Crystal & Symmetry & Case & Functional & Remark & Result & measured \\
\hline
Ge3Si4 & R3m & P-on-Si substitution (P_Si) (site 3 of 8), 4.17% P & PBE0 & - & theoretical largest gap near EF 0.541 eV; theoretical HOMO-LUMO energy gap ΔEHL 0.000 eV & - \\
V6Bi3Sb & R3m & - & PET-MAD-S 1.6 (machine-learned potential) & - & frequency of the highest optical mode at Γ in the computed cell 253.3 1/cm; V3Sb2–V3Bi2 mixing energy (R-3m endmembers as reference) 8.475 meV per atom & - \\
Nb2AsP & Imm2 & (010) slab, 5.1 Å film & GGA-PBE & - & vacuum work function 4.06 eV & - \\
Al6P2Sb3As & Cm & - & GGA-PBEsol & doubtful: it includes the strain energy of another functional's geometry & formation energy from the elements -0.28 eV atom⁻¹ & - \\
AlB2-type YB2 & P6/mmm & - & GGA-PBEsol & - & DOS within ~0.2 eV of EF 0.323 states/eV per atom; Fermi velocity averaged over the Fermi surface 6.118 10⁵ m/s & - \\
VSe2 (vanadium selenide) & - & ultrathin sheet, under +1.5% of biaxial strain in its plane & r²SCAN & not the ground state; doubtful & vacuum work function 5.05 eV & - \\
MgZnO2 (magnesium zinc oxide) & P3m1 & (11-20) slab, 9.9 Å film & HSE06@PBE & - & theoretical minimum direct band gap 3.759 eV & MgZnO2 (alloy, P63mc): band gap 4.5 eV (film) \\
AuCuInSn & P3m1 & - & r2SCAN+D3(BJ)-ATM+SOC & - & theoretical VBM–CBM gap 0.00 eV & - \\
L12 Cu3Au & Pm-3m & - & PET-OMAD-S (machine-learned potential) & - & average volume per atom 12.8 A^3/atom & volume 13.08 Å³/atom (diffraction) \\
Ga3NAs2 & Imm2 & (100) slab, 3.8 Å film & GGA-PBE & - & mean distance to the closest neighbouring atom 2.067 Å; slab thickness d between the centres of the outermost atoms 2.928 Å; minimum interatomic distance 1.874 Å & - \\
MnS (manganese sulfide) & R-3m & - & GGA-PBEsol & - & lattice parameter along the a axis 3.576 Å; lattice parameter c 8.660 Å & - \\
TiAl intermetallic & P-6m2 & (11-20) slab, 10.1 Å film & GGA-PBE & - & DOS within ~0.2 eV of EF 0.849 states/eV per atom & - \\
Bi2Se3 & Pnma & - & GGA-PBEsol & - & lattice parameter along the a axis 11.72 Å; unit-cell edge length b 4.106 Å; lattice parameter c 11.40 Å; density 7.931 g/cm³; mean distance to the closest neighbouring atom 2.797 Å; minimum interatomic distance 2.746 Å & a = 11.83, b = 4.09, c = 11.62 Å (diffraction, on the paper's own axes); Bi2Se3 (tetradymite, R-3m): density 7.51 g/cm³ \\
HfSn3Se8 (hafnium tin selenide) & P-3m1 & ultrathin sheet, 3 layers & SevenNet-l3i5+D3(BJ) (machine-learned potential) & - & energy of cleavage 0.36 J/m2 & - \\
HfWN2 (hafnium tungsten nitride) & P-6m2 & (11-20) slab, 7.3 Å film & GGA-PBEsol & - & mean distance to the closest neighbouring atom 2.107 Å; slab thickness d between the centres of the outermost atoms 5.997 Å; minimum interatomic distance 1.998 Å & - \\
Na4H3F & P4/mmm & (110) slab, 4.7 Å film & HSE06@PBE & - & theoretical minimum direct band gap 4.165 eV & - \\
AgAl3 intermetallic & C2/m & (001) slab, 14.4 Å film & EAM (force field) & - & surface energy per unit area 1.03 J/m2 & - \\
AlSc2InN4 & P2/m & - & GGA-PBEsol & - & average volume per atom 10.9 A^3/atom & - \\
Mo4S3Se4Te & P3m1 & - & GFN1-xTB (tight binding) & doubtful: it relaxed to a cell whose proportions differ from the given one's by over 8% & theoretical largest gap near EF 0.255 eV; theoretical HOMO-LUMO energy gap ΔEHL 0.255 eV & - \\
ScGa3O6 (scandium gallium oxide) & Cm & neutral Ga vacancy defect (Vac_Ga) (site 1 of 3), 30-atom cell & HSE & - & theoretical largest gap near EF 1.976 eV; theoretical HOMO-LUMO energy gap ΔEHL 1.268 eV; net magnetic moment of the simulation cell (spin only) 3 Bohr magnetons; highest spin magnetic moment among all atomic sites 0.777 Bohr magnetons & - \\
CsK2Na intermetallic & P4/mmm & - & SCAN & doubtful: it includes the strain energy of another functional's geometry & formation energy from the elements 0.03 eV atom⁻¹ & - \\
AgBiAsI & P3m1 & (11-20) slab, 8.5 Å film & PBE0@PBE & - & theoretical VBM–CBM gap 1.70 eV & - \\
SiC4 & R3m & neutral C vacancy defect (Vac_C) (site 4 of 8), 40-atom cell, Si-rich & LDA & doubtful: it includes the strain energy of another functional's geometry & formation energy 5.66 eV & - \\
LiNbO3 (lithium niobium oxide) & C2/c & (001) slab, 14.7 Å film & HSEsol & - & ionization energy 7.22 eV & - \\